Simulation summary

rock-salt lanthanum phosphide, [001] axis strained uniaxially by +0.75% by MACE-MPA-0 (machine-learned potential) → E(ε) − E(0) 0.667 meV atom⁻¹, uniaxial stress (+ tensile, − compressive) 1.016 GPa
ordered Ta₀.₅Nb₀.₅N (space group P-6m2), 1/1 SL by RPBE → density of states within about 0.4 eV of the Fermi energy 0.093 states/eV per atom
calcia (CaO) by DFT (PBEsol) (remark: without LO-TO splitting) → highest optical phonon frequency at Γ 274 cm-1; vs experiment: highest zone-centre phonon = 311 cm⁻¹
chalcopyrite copper indium telluride by DFT (PBEsol) → c44 28.51 GPa, isotropic Poisson ratio (VRH) 0.320, polycrystalline P-wave velocity 3.596 km/s, v_t (polycrystal) 1.851 km/s, Θ_D (elastic) 199.4 K; vs experiment: Poisson's ratio = 0.313, longitudinal speed of sound = 3.516 km/s (polycrystal, 295 K, ultrasonic pulse-echo), transverse speed of sound = 1.853 km/s (polycrystal, 295 K, ultrasonic pulse-echo), Debye temperature = 191 K (chalcopyrite, calorimetric, 0 K value, low-temperature specific heat)